formula  symmetry  system  theory  calculated min. direct gap [eV]  experiment
orthorhombic Ti2N2O  Cmc21  -  DFT-LDA  2.199  -
wurtzite aluminium nitride  P63mc  on the lattice of GaN  WC+SOC  3.497  unstrained AlN (adamantine, P63mc): band gap 6.2 eV (300 K)
YSc2InN4  Pmm2  +2% biaxial strain in the (001) plane, other dimensions held  DFT (PBEsol)  0.684  -
double perovskite barium yttrium niobate  -  +1.5% uniaxial strain along [111]  HSE06@PBE  4.768  unstrained Ba2YNbO6 (Fm-3m): band gap 3.8 eV (powder, diffuse reflectance)
rhombohedral In2TeSe  R3m  -  PBE0@PBE  1.042  -
Bi2Sb2Se3Te3  Cm  -  PBE+D3(BJ)  0.211  -
monoclinic WCrO6  P21/m  +1% biaxial strain in the (001) plane  rev-vdW-DF2  1.474  -
trigonal Pt3S4Se2  P-3m1  -  HSEsol  1.151  -